Compound, Space group, Method, Cell volume per atom [Å³ per atom], experimental value
MnP-type WP, Pnma, PBEsol, 14.3, volume = 14.39 Å³/atom (diffraction)